Computed values

Calculations on ZrPbO₃ (space group #99) with GLLB-SC yield a hole mass (harmonic mean over directions) of 0.729 m_e.
With GGA-PBE, we obtain for a sheet of TiSnS4 a lowest optical phonon at the zone centre (negative if imaginary) of -131.5 cm⁻¹.
Calculations on BaMo6S8 (space group R-3) (+1.6% biaxial strain in the (0001) plane, other dimensions held) with GGA-PBEsol yield an energy relative to the unstrained cell of 3.956 meV/atom and a mean in-plane stress, positive in tension of 1.986 GPa.
With PET-OMat-S (machine-learned potential), we obtain for Nb₂TaAsO₁₀ (space group #6) a volume of 16.5 Å³/atom.
With LDA, we obtain for Cu₃CdS₄ (space group #156) a formation energy of -0.35 eV/atom.
Calculations on ordered Ta₀.₅Nb₀.₅HfGe₂ (space group #47) (under biaxial strain of +2.4% in the (001) plane, other dimensions fixed) with PET-MAD-S 1.6 (machine-learned potential) yield an energy relative to the unstrained cell of 17.95 meV/atom and a mean in-plane stress, positive in tension of 6.240 GPa.
With GGA-PBE, we obtain for willemite-II Si₃N₄ (under biaxial strain of +1% in the (111) plane, other dimensions fixed) a mean distance to the nearest neighbour of 1.765 Å, a shortest distance from N to its first shell of neighbours of 1.764 Å and a longest distance from N to its first shell of neighbours of 1.771 Å.
Calculations on ordered In₀.₅Ga₀.₅AlO₃ (space group #146) with GGA-PBE yield a calculated band gap of 2.95 eV.
With GGA-PBEsol, we obtain for Cu₂MgO₃ (space group #156) (remark: doubtful) a density of states within about 0.4 eV of the Fermi level of 0.782 states/eV per atom.
With GGA-PBE, we obtain for TaHfSe₄ (space group #12) a density of states within about 0.2 eV of the Fermi level of 0.339 states/eV per atom.
With GW (G₀W₀@PBE), we obtain for ordered GeS₀.₅Se₀.₂₅Te₀.₂₅ (space group #6) a calculated smallest direct gap of 1.091 eV.
With EAM (force field), we obtain for NiCo₂Fe₃ (space group #65) (biaxially strained by -1% in the (001) plane) (remark: doubtful: it relaxed to a cell whose proportions differ from the given one's by over 8%) a volume of 11.4 Å³/atom.
With GGA-PBE, we obtain for Mo₇Ta (space group #12) (P = 4 GPa) a volume of 15.9 Å³/atom.
Calculations on PbCsI₃ (space group #221) (constrained to the CsPbBr₃ lattice) with r²SCAN+D3(BJ) yield a bulk modulus of 40 GPa. Experiment gives unstrained PbCsI3 (Pnma) a bulk modulus of 14 GPa (powder, synchrotron XRD in a diamond anvil cell).
Calculations on GdRu12C6 (space group R-3m) with PBE+U yield a largest spin moment on one atom of 6.890 μB.
Calculations on CdTiNSb (space group P3m1) with HSEsol yield a calculated band gap of 1.06 eV.
With r²SCAN+D3(BJ), we obtain for GaB₃N₄ (space group #12) a calculated band gap of 1.92 eV.
With HSE06@PBE, we obtain for NbRb₃Se₄ (space group #121) a calculated smallest direct gap of 3.149 eV.
With GGA-PBE, we obtain for CsCl-type ZnY (P = 2 GPa) a density of states within about 0.2 eV of the Fermi level of 1.132 states/eV per atom, a mean Fermi velocity of 2.976 10⁵ m/s, a Drude plasma energy (mean over directions) of 4.162 eV and a resistivity times mean free path, ρλ (mean over directions) of 10.34 10⁻¹⁶ Ω m².
Calculations on Ba2InAsO6 (space group P4/mmm) with GGA-PBEsol yield a density of 6.877 g/cm³, a mean distance to the nearest neighbour of 2.119 Å, a lattice constant a of 4.080 Å, a lattice constant c of 8.130 Å and a mean distance from the As site to its 2 nearest neighbours of 1.746 Å.
With r²SCAN, we obtain for a sheet of GaTe (constrained to the GaSe lattice) a mean electron effective mass of 0.28 m_e.
With GFN1-xTB (tight binding), we obtain for ordered Si₀.₅Ge₀.₅ (space group #156) (P = 1 GPa) a lowest optical phonon at the zone centre (negative if imaginary) of 46.45 cm⁻¹.
With GGA-PBEsol, we obtain for SnGe4Si (space group Imm2) (+1% biaxial strain in the (001) plane) a mean in-plane stress, positive in tension of 1.071 GPa.
Calculations on SnCd₂MgS₄ (space group #156) with PET-OMat-S (machine-learned potential) yield a volume of 27.2 Å³/atom.